DFT results

[DFT-r2SCAN] LaIrSi3 in #107: density = 7.60 g/cm3, energy above the convex hull of competing phases = -60 meV per atom, cohesive energy = 5.91 eV atom⁻¹, DOS at the Fermi level = 0.31 per eV per atom
[DFT-r2SCAN] Na3ScBr6 in #163: mean atomic volume = 30.0 A^3/atom; vs experimental value: volume 29.78 Å³/atom (diffraction)
[r2SCAN, from the elastic constants] ScAlCO in P3m1: polycrystalline longitudinal sound velocity = 9.97 km/s, polycrystalline transverse sound velocity = 5.98 km/s, elastic Debye temperature = 867 K
[derived from perturbation theory for the dielectric response (r2SCAN)] ZrS3 (zirconium trisulfide) in #11: in-plane optical anisotropy Δn = 0.197